DFT results

## EuTaS4 in C2/c
DFT-PBEsol results
density: 5.910 g/cm³
mean distance to the nearest neighbour: 2.451 Å
lattice constant a: 7.770 Å
lattice constant b: 13.42 Å
lattice constant c: 6.023 Å
β of the conventional cell: 124.4 °

## β-gallium nitride, uniaxial strain ∥ [110]: -1.6%
DFT-PBEsol results
density: 6.159 g/cm³
mean distance to the nearest neighbour: 1.939 Å
shortest distance from N to its first shell of neighbours: 1.939 Å
longest distance from N to its first shell of neighbours: 1.946 Å
mean transverse strain: 0.410 %
measured: unstrained GaN (zincblende, F-43m): density = 6.095 g/cm³

## Ni7Pd2 in P-62m
DFT-PBEsol results
density: 9.896 g/cm³
mean distance to the nearest neighbour: 2.407 Å
lattice constant a: 6.923 Å
lattice constant c: 2.522 Å
mean distance from the Pd site to its 11 nearest neighbours: 2.543 Å

## Zn2GaBiO6 in R3
DFT-PBEsol results
density: 7.556 g/cm³
mean distance to the nearest neighbour: 1.993 Å
lattice constant a: 5.258 Å
lattice constant c: 13.92 Å
mean distance from the Zn site to its 6 nearest neighbours: 2.137 Å

## TaPt6Ga in P4/mmm
DFT-r2SCAN results
density: 19.19 g/cm³
mean distance to the nearest neighbour: 2.773 Å
lattice constant a: 3.954 Å
lattice constant c: 7.864 Å
mean distance from the Ta site to its 12 nearest neighbours: 2.776 Å

## theta-dinickel silicide in P63/mmc
DFT-r2SCAN results
density: 7.558 g/cm³
mean distance to the nearest neighbour: 2.311 Å
lattice constant a: 3.872 Å
lattice constant c: 4.923 Å
mean distance from the Ni site to its first shell of neighbours: 2.485 Å
measured: density = 7.91 g/cm³ (θ, hexagonal, high-temperature), a = 3.836, c = 4.948 Å (diffraction)

## C14H16P2S6 in P-1, under 4 GPa
r²SCAN+D3(BJ) results
density: 1.970 g/cm³
mean distance to the nearest neighbour: 1.284 Å
mean distance from the P site to its first shell of neighbours: 1.400 Å

## LaBaO2Br in I4mm
DFT-r2SCAN results
density: 5.340 g/cm³
mean distance to the nearest neighbour: 2.639 Å
lattice constant a: 4.203 Å
lattice constant c: 13.67 Å

## W2S3Se in R3m
r²SCAN+D3(BJ) results
density: 8.087 g/cm³
mean distance to the nearest neighbour: 2.426 Å
lattice constant a: 3.200 Å
lattice constant c: 75.39 Å
mean distance from the W site to its 6 nearest neighbours: 2.436 Å

## Ba3Bi2C7 in I4/mmm
DFT-r2SCAN results
density: 6.364 g/cm³
mean distance to the nearest neighbour: 2.471 Å
lattice constant a: 4.342 Å
lattice constant c: 25.30 Å
mean distance from the C site to its first shell of neighbours: 2.417 Å

## CdZnTe2 in P4/mmm
DFT-PBEsol results
density: 7.176 g/cm³
mean distance to the nearest neighbour: 2.925 Å
lattice constant a: 4.138 Å
lattice constant c: 5.851 Å
mean distance from the Te site to its 6 nearest neighbours: 2.926 Å

## Au3Cd4 in Immm
DFT-r2SCAN results
density: 12.79 g/cm³
mean distance to the nearest neighbour: 2.913 Å
lattice constant a: 3.544 Å
lattice constant b: 3.546 Å
lattice constant c: 21.49 Å
mean distance from the Cd site to its 12 nearest neighbours: 3.065 Å

## LaOH in R-3m
DFT-PBEsol results
density: 5.662 g/cm³
mean distance to the nearest neighbour: 2.431 Å
lattice constant a: 4.001 Å
lattice constant c: 19.79 Å
mean distance from the La site to its 8 nearest neighbours: 2.465 Å

## Hf2SiGe in Pmc21
DFT-PBEsol results
density: 10.96 g/cm³
mean distance to the nearest neighbour: 2.617 Å
lattice constant a: 3.832 Å
lattice constant b: 5.260 Å
lattice constant c: 6.878 Å
mean distance from the Hf site to its 7 nearest neighbours: 2.762 Å

## SrMg2La in Fm-3m
DFT-PBEsol results
density: 3.527 g/cm³
mean distance to the nearest neighbour: 3.478 Å
lattice constant a: 8.032 Å
mean distance from the Sr site to its 8 nearest neighbours: 3.478 Å

## lithium selenide (Li2Se) in Pn-3m
DFT-PBEsol results
density: 1.879 g/cm³
measured: Li2Se (fluorite, Fm-3m): density = 2.83 g/cm³ (X-ray)

## CaZnSe2 in I-42d
DFT-PBEsol results
density: 4.437 g/cm³
mean distance to the nearest neighbour: 2.544 Å
lattice constant a: 6.844 Å
lattice constant c: 8.417 Å
mean distance from the Ca site to its 4 nearest neighbours: 2.864 Å

## Na3SiTe3 in C2/m
DFT-PBEsol results
density: 3.788 g/cm³
mean distance to the nearest neighbour: 2.775 Å
lattice constant a: 9.030 Å
lattice constant b: 12.86 Å
lattice constant c: 8.295 Å
β of the conventional cell: 119.1 °
measured: Na3SiTe3 (K6Sn2Te6 type, P21/c): density = 3.7 g/cm³ (direct density measurement)

## CoRhAs2 in Pmc21
DFT-r2SCAN results
density: 9.006 g/cm³
mean distance to the nearest neighbour: 2.359 Å
lattice constant a: 3.511 Å
lattice constant b: 5.958 Å
lattice constant c: 5.493 Å
shortest distance from Rh to another atom: 2.385 Å

## GaAl2As3 in P3m1
DFT-r2SCAN results
density: 4.224 g/cm³
mean distance to the nearest neighbour: 2.455 Å
lattice constant a: 4.012 Å
lattice constant c: 19.65 Å
mean distance from the As site to its 4 nearest neighbours: 2.457 Å

## PbNiO3 in Pm-3m
DFT-r2SCAN results
density: 9.622 g/cm³
mean distance to the nearest neighbour: 2.049 Å
lattice constant a: 3.784 Å
mean distance from the Pb site to its 12 nearest neighbours: 2.675 Å

## CuAlSiTe4 in I-4
DFT-HSE06 results
density: 5.009 g/cm³
mean distance to the nearest neighbour: 2.552 Å
lattice constant a: 6.092 Å
lattice constant c: 11.24 Å
mean distance from the Al site to its 4 nearest neighbours: 2.632 Å
measured: CuAlSiTe4 (tetragonal): density = 4.86 g/cm³ (calculated from X-ray cell)

## FeCu4Ni4 in I4/mmm
DFT-PBEsol results
density: 9.229 g/cm³
mean distance to the nearest neighbour: 2.460 Å
lattice constant a: 7.398 Å
lattice constant c: 3.582 Å
mean distance from the Cu site to its 12 nearest neighbours: 2.489 Å

## Cs2SnF4I2 in I4/mmm
DFT-r2SCAN results
density: 4.440 g/cm³
mean distance to the nearest neighbour: 2.537 Å
lattice constant a: 7.582 Å
lattice constant c: 9.295 Å
mean distance from the F site to its first shell of neighbours: 2.005 Å